Calculated properties

SbInSe2Te, sheet | HSE06 hybrid DFT (remark: doubtful) | EA 4.74 eV
HfW2VN2 (P4mm) | SevenNet-0 (machine-learned potential) (remark: without LO-TO splitting) | highest Γ-point phonon frequency 738 cm-1
MgGeO3 (I4/mcm), at 2.5 GPa | DFT (PBE) | electron effective mass m* 0.30 mₑ
anatase-type zirconia, -1.5% (001) biaxial strain | SCAN | mean atomic volume 14.2 A^3/atom [experimental value: unstrained ZrO2 (P21/c): volume 11.74 Å³/atom (diffraction)]
ilmenite-type magnesium metastannate (#148) | HSE06@PBE | calculated bandgap energy 4.14 eV [experimental value: MgSnO3 (phase not stated): optical gap 3.38 eV (film, direct allowed, spray-deposited from 1:1 Mg:Sn solution, annealed at 500 C, Tauc plot)]
monoclinic palladium platinum nickel oxide (PdPtNi2O4) (#12), +2.4% (100) biaxial strain | MACE-MPA-0 (machine-learned potential) | mean atomic volume 11.7 A^3/atom
delafossite CuAlO2 (R-3m) | DFT (PBE) | electron effective mass m* 0.68 mₑ
monoclinic WSiC2 (#8) | r2SCAN meta-GGA | lattice parameter a 26.91 angstrom | cell length b 3.086 angstrom | lattice constant c 5.601 angstrom | density ρ 8.438 g/cm³ | average nearest-neighbor distance ⟨d_NN⟩ 1.919 angstrom | conventional unit-cell parameter β 93.47 °
TeSMo2O12 (I4mm) | DFT (PBEsol) | electron effective mass m* 1.49 mₑ
MgZnGe2O6 (Cm) | DFT (PBEsol) (remark: doubtful) | m_h* (harmonic average over directions) 1.905 mₑ
antimony trisulfide (Sb2S3), sheet | HSE06@PBE | calculated bandgap energy 1.22 eV
monoclinic scandium gallium aluminum nitride (ScGa2AlN4) (#6) | GW (G0W0 from PBE) | calculated min. direct gap 3.735 eV